First-principles data

1. WPI (P-6m2): r2SCAN meta-GGA mean density of states in a window of roughly ±0.2 eV centred on EF 0.746 states/eV per atom
2. RuPbPAs (P3m1): DFT-LDA mean density of states in a window of roughly ±0.2 eV centred on EF 0.546 states/eV per atom, average vF 5.222 10⁵ m/s
3. L10 FeNi: DFT (PBE) mean density of states in a window of roughly ±0.2 eV centred on EF 0.630 states/eV per atom, average vF 4.604 10⁵ m/s, spin polarization around the Fermi energy -48.40 %, largest local magnetic moment (spin contribution) 2.693 μB [lab value: FeNi (alloy, Fm-3m): ordered moment 2.6 μB (for Fe, neutron diffuse scattering)]
4. RuMo (P-6m2), biaxially strained by +1.6% in the (0001) plane: DFT-LDA mean density of states in a window of roughly ±0.2 eV centred on EF 0.985 states/eV per atom, average vF 4.778 10⁵ m/s, E_strain 13.58 meV per atom, avg. in-plane stress (+ = tension) 8.915 GPa
5. TaNb2P3 (I4/mmm), at 8 GPa: DFT (PBEsol) mean density of states in a window of roughly ±0.2 eV centred on EF 0.705 states/eV per atom
6. CoSc3C4 (Immm), biaxially strained by +1% in the (001) plane: DFT-LDA mean density of states in a window of roughly ±0.2 eV centred on EF 0.413 states/eV per atom
7. MoTiN2 (P-6m2): WC mean density of states in a window of roughly ±0.2 eV centred on EF 0.438 states/eV per atom, average vF 4.606 10⁵ m/s, G_Hill 63.44 GPa, E_VRH 176.5 GPa, C11 343.8 GPa, C12 298.2 GPa
8. CsCl-type LaIn (Pm-3m): WC mean density of states in a window of roughly ±0.2 eV centred on EF 0.616 states/eV per atom, average vF 3.434 10⁵ m/s